At the r2SCAN+rVV10 level, fluorite EuF2 shows a heat of formation of -4.13 eV per atom. In the lab, it shows a formation enthalpy of -4.105 eV/atom (298 K, Knudsen effusion with gas dissociation energy).
At the r2SCAN+rVV10 level, Ti5BaO11 [P2_1/c] shows a static dielectric constant of 45.0. In the lab, it shows a static permittivity of 42 (ceramic, microwave frequency, sintered at 1120 C).
According to LDA, rutile SnO2 [P4_2/mnm] has a high-frequency dielectric constant of 4.54. When it is measured, the electronic permittivity is 4 (rutile).
At the HSEsol level, rock salt NaF [Fm-3m] shows an isotropic shear modulus of 34.3 GPa, a polycrystalline elastic modulus E of 84.6 GPa, an isotropic Poisson's ratio of 0.232, an elastic stiffness c11 of 111 GPa, an elastic stiffness c12 of 23.4 GPa and an elastic stiffness c13 of 23.4 GPa. Experimentally, it has a shear modulus of 31.4 GPa, a Young's modulus of 79.01 GPa (single crystal), a Poisson's ratio of 0.236 (NaCl structure, polycrystal, 298 K, Voigt-Reuss-Hill average of single-crystal constants, from single-crystal elastic constants), a C11 of 97 GPa and a C12 of 24.3 GPa (300 K).
According to G0W0@r2SCAN, WCaO4 [I4_1/a] (using the r²SCAN-relaxed structure) has a calculated band gap of 6.56 eV.
According to r2SCAN, orthorhombic PdS2 [Pbca] has a cohesive energy per atom of 3.66 eV per atom.
According to OFR2, cubic CoSe2 [Pa-3] has a spin moment of cobalt of 0.93 μ_B.
According to r2SCANh, scheelite-type WEuO4 has a calculated smallest valence-to-conduction band separation at the same k-point of 1.21 eV.